Ag3 Ni2 (No. 166) | HSE06 | D(E) averaged from about 0.2 eV below to about 0.2 eV above E$_{F}$ 0.232 states/eV per atom | spin polarization around the Fermi energy -3.90 %
Ca1 Ir1 Sn1 (No. 129), (001) plane strained biaxially by +1.5% | LDA | D(E) averaged from about 0.2 eV below to about 0.2 eV above E$_{F}$ 0.492 states/eV per atom
La2 Pd1 Rh1 (No. 123) | r2SCAN | D(E) averaged from about 0.2 eV below to about 0.2 eV above E$_{F}$ 0.523 states/eV per atom | Drude plasma energy ħω_p averaged over directions 4.643 eV | intraband plasma energy for polarisation parallel to the basal plane 4.770 eV | free-carrier plasma energy in the c direction 4.380 eV | direction-averaged ρλ 14.31 10⁻¹⁶ Ω m² | resistivity–mean free path product in the basal plane 13.38 10⁻¹⁶ Ω m²
Au1 In5 Y1 (No. 123) | PBEsol+SOC | D(E) averaged from about 0.2 eV below to about 0.2 eV above E$_{F}$ 0.436 states/eV per atom
cubic perovskite BaRuO3 (Pm-3m) | PBEsol+SOC (remark: doubtful) | D(E) averaged from about 0.2 eV below to about 0.2 eV above E$_{F}$ 0.708 states/eV per atom | largest local magnetic moment (spin contribution) 0.740 μ_B
Ti3Au (P4/mmm), on the lattice of Ti3Cu | rMS-RPBEl | D(E) averaged from about 0.2 eV below to about 0.2 eV above E$_{F}$ 0.927 states/eV per atom | average band velocity magnitude at E$_{F}$ 2.139 10⁵ m/s
Ba2 Rh2 Zn1 (No. 166) | r2SCAN (remark: doubtful) | D(E) averaged from about 0.2 eV below to about 0.2 eV above E$_{F}$ 0.603 states/eV per atom
Au2 Ba1 Ca1 Mg1 (No. 119) | r2SCAN | D(E) averaged from about 0.2 eV below to about 0.2 eV above E$_{F}$ 0.605 states/eV per atom | Drude plasma energy ħω_p averaged over directions 3.774 eV | intraband plasma energy for polarisation parallel to the basal plane 3.813 eV | free-carrier plasma energy in the c direction 3.696 eV | direction-averaged ρλ 18.31 10⁻¹⁶ Ω m² | resistivity–mean free path product in the basal plane 17.53 10⁻¹⁶ Ω m²
Au2 Pd2 Sb1 Sn1 (No. 160) | r2SCAN | D(E) averaged from about 0.2 eV below to about 0.2 eV above E$_{F}$ 0.380 states/eV per atom | Drude plasma energy ħω_p averaged over directions 4.898 eV | intraband plasma energy for polarisation parallel to the basal plane 5.315 eV | free-carrier plasma energy in the c direction 3.936 eV | direction-averaged ρλ 15.65 10⁻¹⁶ Ω m² | resistivity–mean free path product in the basal plane 13.95 10⁻¹⁶ Ω m²
BaBe2Sb2 (I4/mmm) | SCAN | D(E) averaged from about 0.2 eV below to about 0.2 eV above E$_{F}$ 0.059 states/eV per atom
Pd1 Pt1 Sc1 Sn1 (No. 216) | r2SCAN | D(E) averaged from about 0.2 eV below to about 0.2 eV above E$_{F}$ 0.444 states/eV per atom | average band velocity magnitude at E$_{F}$ 5.911 10⁵ m/s | Drude plasma energy ħω_p averaged over directions 4.954 eV | direction-averaged ρλ 13.07 10⁻¹⁶ Ω m²
In1 Mn1 (No. 191), uniaxial [11$\bar{2}$0] strain of +2%, laterally clamped | r2SCAN | D(E) averaged from about 0.2 eV below to about 0.2 eV above E$_{F}$ 0.481 states/eV per atom | spin polarization around the Fermi energy -37.78 % | largest local magnetic moment (spin contribution) 3.943 μ_B | strain energy 3.339 meV atom⁻¹ | uniaxial stress (tension positive) 2.434 GPa
Heusler TaCo$_{2}$Al, (001) plane strained biaxially by -2.25% | TASK | D(E) averaged from about 0.2 eV below to about 0.2 eV above E$_{F}$ 0.191 states/eV per atom | average band velocity magnitude at E$_{F}$ 4.969 10⁵ m/s | spin polarization around the Fermi energy 99.82 % | largest local magnetic moment (spin contribution) 1.228 μ_B [experimental value: unstrained TaCo2Al (Fm-3m): ordered moment 0.75 μB (for Co)]
Ir2 Ni1 Rh1 (No. 119) | r²SCAN+rVV10 | D(E) averaged from about 0.2 eV below to about 0.2 eV above E$_{F}$ 1.148 states/eV per atom | average band velocity magnitude at E$_{F}$ 3.763 10⁵ m/s
Si7C (Amm2), +2.25% shear strain between [100] and [001] | SCAN+rVV10 | D(E) averaged from about 0.2 eV below to about 0.2 eV above E$_{F}$ 0.061 states/eV per atom | strain energy 2.412 meV atom⁻¹ | shear component of the stress tensor 1.976 GPa
Ru3 Ti1 (No. 194) | AM05 | D(E) averaged from about 0.2 eV below to about 0.2 eV above E$_{F}$ 1.141 states/eV per atom
Au4 Ge1 Mg2 Zr1 (No. 123) | OFR2 | D(E) averaged from about 0.2 eV below to about 0.2 eV above E$_{F}$ 0.388 states/eV per atom
Ge2 Ni1 Ru1 Sr1 (No. 119), (001) plane strained biaxially by -3% | HSE06 | D(E) averaged from about 0.2 eV below to about 0.2 eV above E$_{F}$ 0.221 states/eV per atom | strain energy 20.25 meV atom⁻¹ | average of the two in-plane principal stresses (tension taken as positive) -5.775 GPa
Ga2 La1 Sc1 (No. 123), uniaxially strained by -1% along [001] | HISS | D(E) averaged from about 0.2 eV below to about 0.2 eV above E$_{F}$ 0.443 states/eV per atom | average band velocity magnitude at E$_{F}$ 5.252 10⁵ m/s
Al1 Ca3 In2 (No. 65) | r2SCAN | D(E) averaged from about 0.2 eV below to about 0.2 eV above E$_{F}$ 0.398 states/eV per atom | Drude plasma energy ħω_p averaged over directions 6.018 eV | direction-averaged ρλ 13.06 10⁻¹⁶ Ω m²
LaCuSi (P63/mmc) | WC | D(E) averaged from about 0.2 eV below to about 0.2 eV above E$_{F}$ 0.537 states/eV per atom
Ir1 Ta1 Zn1 (No. 44) | LDA | D(E) averaged from about 0.2 eV below to about 0.2 eV above E$_{F}$ 0.571 states/eV per atom | average band velocity magnitude at E$_{F}$ 4.723 10⁵ m/s
As1 N2 S1 Zr4 (No. 187) | PBEsol | D(E) averaged from about 0.2 eV below to about 0.2 eV above E$_{F}$ 0.371 states/eV per atom | G$_{Hill}$ 107.5 GPa | Hill-averaged Young's modulus 270.6 GPa | C$_{11}$ 293.2 GPa | C$_{12}$ 112.6 GPa | C$_{13}$ 136.9 GPa
Ag5 Al3 (No. 65) | HSE06 | D(E) averaged from about 0.2 eV below to about 0.2 eV above E$_{F}$ 0.180 states/eV per atom